DFT results

rVV10 predicts that tetragonal cadmium lead selenide CdPbSe₂ in P4mm, #99 has an enthalpy of formation of -0.31 eV atom⁻¹.
DFT (LDA) gives β-Ge₃N₄ (remark: doubtful) an enthalpy of formation of -0.33 eV atom⁻¹. Experimentally, Ge3N4 (phase not stated) has a formation enthalpy of -15.1 kcal/mol (298 K).
PET-OMat-S (machine-learned potential) predicts that Co2Ge in Pnma has an enthalpy of formation of -0.15 eV atom⁻¹.
DFT-r2SCAN predicts that TiCu in P-6m2 (remark: doubtful: it includes the strain energy of another functional's geometry) has an enthalpy of formation of 0.16 eV atom⁻¹. As measured, TiCu (P4/nmm) has a formation enthalpy of -22.25 kJ/mol (calorimetry).
MACE-MPA-0 (machine-learned potential) gives monoclinic hafnium chromium nitride Hf₂CrN₃ in C2/c, #15 an enthalpy of formation of -1.33 eV atom⁻¹.
MACE-MPA-0 (machine-learned potential) predicts that rhombohedral Bi₂ZnSiO₆ in R3, #146 has an enthalpy of formation of -1.79 eV atom⁻¹.
DFT-PBE gives HgS in P63mc (started as P63mc (form 1)) (remark: doubtful: it includes the strain energy of another functional's geometry) an enthalpy of formation of -0.16 eV atom⁻¹. Measurements on HgS (cinnabar, P3121) find a formation enthalpy of -13.9 kcal/mol (298 K).
DFT-PBEsol gives orthorhombic AlInAsSb in Pmm2, #25 an enthalpy of formation of -0.17 eV atom⁻¹.
DFT-PBE predicts that a 2D form of Pb₂Si₄As₃P₃ has an enthalpy of formation of 0.10 eV atom⁻¹.
DFT-PBE predicts that monoclinic barium bismuth tantalum oxide Ba₂BiTaO₆ in C2/m, #12 has an enthalpy of formation of -2.57 eV atom⁻¹.
DFT-PBE predicts that trigonal Ti₂Mo₂S₇Se in P3m1, #156 (remark: doubtful: it includes the strain energy of another functional's geometry) has an enthalpy of formation of -0.99 eV atom⁻¹.
DFT-PBEsol predicts that YSc4N5 in R-3m has an enthalpy of formation of -2.03 eV atom⁻¹.
SevenNet-0 (machine-learned potential) gives trigonal intermetallic Au₃Bi₂ in P3̄m1, #164 an enthalpy of formation of -0.04 eV atom⁻¹.
DFT (LDA) gives cubic vanadium chloride VCl in Fm3̄m, #225 (remark: not the ground state; doubtful) an enthalpy of formation of 0.06 eV atom⁻¹.
r2SCAN+SOC gives monoclinic Ti₃HfSi₃Ge in Pm, #6 (remark: doubtful: it includes the strain energy of another functional's geometry) an enthalpy of formation of -0.75 eV atom⁻¹.
DFT-PBEsol predicts that cubic intermetallic LiIr₂Sn in Fm3̄m, #225 has an enthalpy of formation of -0.25 eV atom⁻¹.
DFT-r2SCAN gives monoclinic yttrium scandium tantalum oxide YScTa₂O₈ in P2, #3 an enthalpy of formation of -3.54 eV atom⁻¹.
DFT-PBE gives orthorhombic titanium hafnium molybdenum silicide Ti₂HfMoSi₄ in Pmm2, #25 an enthalpy of formation of -0.39 eV atom⁻¹.
MACE-MPA-0 (machine-learned potential) predicts that Cu3Au-type Pt₃Mn has an enthalpy of formation of -0.38 eV atom⁻¹.
DFT (LDA) predicts that monoclinic Mn₂P₂O₇ in C2/m, #12 (initial space group C2/m) has an enthalpy of formation of -2.19 eV atom⁻¹.
MACE-MPA-0 (machine-learned potential) gives Sc2YGa3N6 in Cm an enthalpy of formation of -0.90 eV atom⁻¹.
DFT-PBEsol gives tetragonal SnGe₂O₃ in I4/mmm, #139 an enthalpy of formation of -0.85 eV atom⁻¹.
MACE-MPA-0+D3(BJ) (machine-learned potential) predicts that orthorhombic Ca₂OI₂ in Cmmm, #65 has an enthalpy of formation of -2.16 eV atom⁻¹.
vdW-DF-cx predicts that ψ-In₂Au₃ has an enthalpy of formation of -0.11 eV atom⁻¹.
PET-OMAD-S (machine-learned potential) predicts that 3C-SiC in F-43m has an enthalpy of formation of -0.27 eV atom⁻¹. When it is measured, the formation enthalpy is -65 kJ/mol (β, cubic, 298 K).
RPBE predicts that rhombohedral Co₃PtSiS₂ in R3̄m, #166 (remark: doubtful: it includes the strain energy of another functional's geometry) has an enthalpy of formation of 0.05 eV atom⁻¹.
DFT-PBE gives rhombohedral intermetallic Co₂Ni₂Ag in R3̄m, #166 (remark: doubtful: it includes the strain energy of another functional's geometry) an enthalpy of formation of 0.24 eV atom⁻¹.
DFT-PBE predicts that tetragonal intermetallic LaScPb in I4/mmm, #139 has an enthalpy of formation of -0.52 eV atom⁻¹.
AM05 predicts that orthorhombic Mo₂V₂Ge₃Si₅ in Amm2, #38 has an enthalpy of formation of -0.46 eV atom⁻¹.
PBE+D3(BJ) predicts that trigonal tin platinum sulfide SnPtS₄ in P3̄m1, #164 has an enthalpy of formation of -0.50 eV atom⁻¹.
DFT (LDA) gives Cd2Zn2TeSe3 in Fmm2 an enthalpy of formation of -0.53 eV atom⁻¹.
RPBE gives orthorhombic zirconium titanium molybdenum silicide ZrTi₂MoSi₈ in C222, #21 (remark: doubtful: it includes the strain energy of another functional's geometry) an enthalpy of formation of -0.48 eV atom⁻¹.